Task: estimate the r2SCAN meta-GGA result for GdAgAl₄Ge₂ (R3̄m).
Answer: computed Eg 0.00 eV

When CsS3 (P-1) is measured, the volume is 30.64 Å³/atom (diffraction).
Q: What does r2SCAN meta-GGA give for CsS₃ (P1̄)?
A: The average volume per atom is 31.8 Å3/atom.

Q: What does DD-r²SCANH give for Cs₃KAg₂P₂ (Pm)?
A: The computed Eg (direct) is 2.044 eV.

Q: What does HSE06 hybrid DFT give for Sc₃Al₂Ga₂N₇ (R3m)?
A: The computed Eg is 2.33 eV.

In experiments on VO2 (P21/c), the volume is 9.79 Å³/atom (diffraction).
Task: estimate the PET-OMat-S (machine-learned potential) result for VO₂ (Fm3̄m).
Answer: average volume per atom 9.2 Å3/atom

Q: What does HSE06 hybrid DFT give for TaCoIrNi (Pmmm) (remark: doubtful: it includes the strain energy of another functional's geometry)?
A: The formation energy from the elements is -0.42 eV atom⁻¹.

Task: estimate the DFT-LDA result for Zr₂NbB₆ (R3̄m) (at the lattice parameters of NbW₂B₆).
Answer: electronic density of states near the Fermi level (within about 0.2 eV) 0.198 states/eV per atom

Q: What does PET-OMat-S (machine-learned potential) give for Ta₂Pd₄Ag₃ (C2/m)?
A: The K0 is 167 GPa.

Task: estimate the DFT-LDA result for RuS₄ (C2/c) (remark: doubtful: it relaxed to a cell whose proportions differ from the given one's by over 8%).
Answer: average volume per atom 18.9 Å3/atom

Task: estimate the PET-MAD-S 1.6 (machine-learned potential) result for Ag₂CuGeSe₂Te₂ (P1).
Answer: formation energy from the elements -0.11 eV atom⁻¹

Task: estimate the r2SCAN meta-GGA result for Au₂NiSn (R3m) (shear strain of +5.4% between the [11̄00] and [0001] directions).
Answer: electronic density of states near the Fermi level (within about 0.2 eV) 0.521 states/eV per atom, mean Fermi velocity ⟨vF⟩ 6.500 10⁵ m/s, strain energy 2.238 meV/atom and stress in shear 0.803 GPa

Task: estimate the MACE-MPA-0 (machine-learned potential) result for cubic perovskite CsCdCl₃ (remark: without LO-TO splitting).
Answer: highest-frequency Γ mode without LO–TO splitting 198 cm⁻¹

Task: estimate the HISS result for WIr₂ (C2/m).
Answer: computed Eg 0.00 eV

Q: What does HSE06 hybrid DFT give for ZnInAsS (R3m) (at the lattice parameters of CdInAsS)?
A: The computed Eg (direct) is 0.648 eV.

Task: estimate the LAK result for In2Al5Sb6As (R3m).
Answer: average volume per atom 31.5 Å3/atom

Q: What does PET-MAD-S 1.6 (machine-learned potential) give for Ag₂GeS₃ (Cmc2₁) (-3.6% [010] uniaxial strain)?
A: The strain energy is 3.409 meV/atom and the σ (uniaxial, tension positive) is -1.319 GPa.